Task: estimate the PBEsol result for NbCo2Al (P4/mmm).
Answer: θD^el 509.8 K

In experiments on Ir (Fm-3m), the Poisson's ratio is 0.26, the longitudinal speed of sound is 5.38 km/s (298 K), the transverse speed of sound is 3.29 km/s (polycrystal) and the Debye temperature is 420 K (calorimetric, limit T to 0 K).
Q: What does PBEsol give for fcc iridium?
A: The νH is 0.243, the polycrystalline longitudinal elastic wave velocity vl is 5.618 km/s, the vt (polycrystal) is 3.275 km/s and the θD^el is 447.9 K.

Q: What does PBEsol give for Ga4P3N (P-43m)?
A: The energy relative to the composition-weighted average of GaP and GaN in their F-43m forms is 153.3 meV/atom.

In experiments on Ti (P63/mmc) at ambient pressure, the volume is 17.64 Å³/atom (diffraction).
Task: estimate the SevenNet-l3i5 (machine-learned potential) result for titanium (Ti) (Fm-3m) (at p = 8 GPa).
Answer: cell volume per atom 16.2 Å³ per atom

Q: What does r²SCAN give for HfSiC2 (P-4m2) (+0.75% (001) biaxial strain)?
A: The cell volume per atom is 13.2 Å³ per atom.

Task: estimate the PBEsol result for Sc2AlN3 (P-3m1) (remark: doubtful).
Answer: lattice thermal conductivity in the c direction at room temperature 22.41 W m⁻¹ K⁻¹

Task: estimate the PET-OMat-S (machine-learned potential) result for beta-trisilicon tetranitride (P63 before optimization).
Answer: relative energy E_rel (reference: P63/m structure) 0.00 meV/atom

Task: estimate the PBEsol result for IrAsSe (P2_13).
Answer: cell volume per atom 17.5 Å³ per atom

Task: estimate the PBEsol result for NbVFe2Sb2 (P-4m2).
Answer: cell volume per atom 16.4 Å³ per atom

Experimentally, PbO2 (P42/mnm) at ambient pressure has a volume of 13.87 Å³/atom (diffraction).
Q: What does r²SCAN give for beta-plumbic oxide (P4_2/mnm) (at p = 3 GPa)?
A: The cell volume per atom is 13.9 Å³ per atom.

Experimentally, YRh (Pm-3m) has a formation enthalpy of -152 kJ/mol.
Task: estimate the PBE result for B2 YRh (Pm-3m).
Answer: ΔHf -0.85 eV per atom

Task: estimate the PBE result for PbHCl (P4/nmm) (at the lattice parameters of PbFCl).
Answer: harmonic average of the effective mass of holes over crystal directions 0.464 mₑ